{"compound": "SrCaHfSnO6", "space_group": "F-43m", "method": "GGA-PBE", "remark": "doubtful: it includes the strain energy of another functional's geometry", "formation energy [eV per atom]": -2.7}
{"compound": "LuInGa2O6", "space_group": "P-3m1", "system": "using the ScInGa2O6 cell parameters", "method": "rSCAN", "calculated smallest direct gap [eV]": 2.594}
{"compound": "MgZnSn2O6", "space_group": "R3", "method": "MACE-MPA-0 (machine-learned potential)", "remark": "without LO-TO splitting", "highest zone-center phonon [cm⁻¹]": 596}
{"compound": "NbWGeSi3", "space_group": "Cm", "system": "pressurized to 8 GPa", "method": "GGA-PBEsol", "density of states within about 0.2 eV of the Fermi level [states/eV per atom]": 0.250}
{"compound": "ordered In0.75Ga0.25Se", "system": "2D slab, uniaxial strain of +4.8% in the sheet plane, transverse to the shortest primitive vector, no Poisson relaxation", "method": "HSE06@PBE", "ionization energy [eV]": 6.2}
{"compound": "lanthanum tetraboride", "space_group": "P4/mbm", "method": "r²SCAN", "density of states within about 0.4 eV of the Fermi level [states/eV per atom]": 0.135}
{"compound": "CrMoCN", "space_group": "P3m1", "system": "+2% biaxial strain in the (0001) plane", "method": "GGA-PBEsol", "lattice constant a [Å]": 3.033, "lattice constant c [Å]": 5.567, "density [g/cm³]": 6.515, "mean distance to the nearest neighbour [Å]": 1.870, "shortest distance from Cr to its first shell of neighbours [Å]": 1.813, "longest distance from Cr to its first shell of neighbours [Å]": 1.892}
{"compound": "TaSbO5", "space_group": "Cmcm", "system": "pressurized to 6 GPa", "method": "HSE06@PBE", "calculated smallest direct gap [eV]": 3.914}
{"compound": "ordered Ge2.5Si0.5N4", "space_group": "Pm", "system": "biaxially strained by -3.6% in the (001) plane, cell otherwise fixed", "method": "GGA-PBEsol", "calculated band gap [eV]": 3.1}
{"compound": "K2CoI4", "space_group": "P21/m", "system": "+1.6% biaxial strain in the (001) plane, other dimensions held", "method": "optB88-vdW", "magnetic moment [μB per atom]": 0.4}
{"compound": "VSiC2", "space_group": "P6_3mc", "system": "-0.75% uniaxial deformation along [1-100]", "method": "vdW-DF-cx", "calculated band gap [eV]": 0.0}
{"compound": "antiperovskite Ca3SnO", "space_group": "Pm-3m", "system": "+1.2% shear, axes [001] and [110]", "method": "WC", "energy relative to the unstrained cell [meV/atom]": 0.537, "shear stress [GPa]": 0.659}
{"compound": "KNaTa2S6", "space_group": "P4/mmm", "system": "at 2 GPa", "method": "DFT-LDA", "remark": "doubtful", "density of states within about 0.2 eV of the Fermi level [states/eV per atom]": 0.307}
{"compound": "ordered Hf0.5Ti0.5O2", "space_group": "P2_12_12", "method": "PW91", "formation energy [eV per atom]": -3.4, "measured": "HfTiO4 (orthorhombic alpha-PbO2 type, disordered, Pbcn): formation enthalpy = -2034 kJ/mol (powder, 298 K, oxide-melt solution calorimetry with tabulated oxide enthalpies)"}
{"compound": "MgNiTi2O6", "space_group": "R3", "system": "pressurized to 2.5 GPa", "method": "GGA-PBEsol", "change in volume [%]": -1.294}
{"compound": "stannite copper zinc germanium selenide", "space_group": "I-42m", "system": "pressurized to 2 GPa", "method": "GGA-PBE", "change in volume [%]": -3.090}
{"compound": "BaTi2SnO6", "space_group": "Fm-3m", "method": "GGA-PBEsol", "volume [Å³ per atom]": 12}
{"compound": "InAl2", "space_group": "P-3m1", "method": "GGA-PBE", "calculated band gap [eV]": 0.0}
{"compound": "bcc molybdenum", "method": "DFT-LDA", "mean Fermi velocity [10⁵ m/s]": 8.016}
{"compound": "IrNi3Si8", "space_group": "R-3m", "method": "GGA-PBE", "formation energy [eV per atom]": -0.4}
{"compound": "Ge3C", "space_group": "P3m1", "system": "+3% shear, axes [1-100] and [0001]", "method": "PET-MAD-S 1.6 (machine-learned potential)", "energy relative to the unstrained cell [meV/atom]": 2.623, "shear stress [GPa]": 1.670}
{"compound": "B2Al5As5Sb2", "space_group": "R3m", "method": "GGA-PBEsol", "formation energy [eV per atom]": -0.2}
{"compound": "BaSr2TiCrO8", "space_group": "R3m", "method": "GGA-PBEsol", "formation energy [eV per atom]": -2.8}
{"compound": "Al2NP", "space_group": "R3m", "method": "DFT-LDA", "shear modulus (Hill average) [GPa]": 50.24, "Young's modulus (Hill average) [GPa]": 131.9, "elastic constant C11 [GPa]": 176.3, "elastic constant C12 [GPa]": 81.09, "elastic constant C13 [GPa]": 68.39, "elastic constant C33 [GPa]": 281.0}
{"compound": "ordered Sc0.75Ga0.25N", "space_group": "C2/m", "system": "pressurized to 6 GPa", "method": "PET-OMat-S (machine-learned potential)", "volume [Å³ per atom]": 11}
{"compound": "MoSeTe", "space_group": "P-6m2", "system": "7% unlike-species pairs, P-6m2 ordering", "method": "PBE+D3(BJ)", "density [g/cm³]": 7.669, "mean distance to the nearest neighbour [Å]": 2.611, "lattice constant a [Å]": 3.385, "lattice constant c [Å]": 26.41}
{"compound": "A15 trivanadium silicide", "system": "(111) plane strained biaxially by -0.5%", "method": "PET-MAD-S 1.6 (machine-learned potential)", "volume [Å³ per atom]": 13, "measured": "unstrained V3Si (Pm-3n): volume = 13.15 Å³/atom (diffraction)"}
{"compound": "NiAg2", "space_group": "I4/mmm", "method": "MACE-MPA-0 (machine-learned potential)", "bulk modulus [GPa]": 102}
{"compound": "Li6AsO5Cl", "space_group": "F-43m", "system": "(001) plane strained biaxially by +0.75%", "method": "GGA-PBEsol", "energy relative to the unstrained cell [meV/atom]": 0.233, "mean in-plane stress, positive in tension [GPa]": 0.726}
{"compound": "brookite titanium dioxide", "system": "+1.5% uniaxial deformation along [010]", "method": "rigid-ion Morse (force field)", "volume [Å³ per atom]": 11, "measured": "unstrained TiO2 (Pbca): volume = 10.72 Å³/atom (diffraction)"}
{"compound": "Ti2NiCN2", "space_group": "P3m1", "method": "optB88-vdW", "formation energy [eV per atom]": -1.1}
{"compound": "lithium aluminate", "space_group": "P3m1", "method": "SCAN", "calculated smallest direct gap [eV]": 2.737}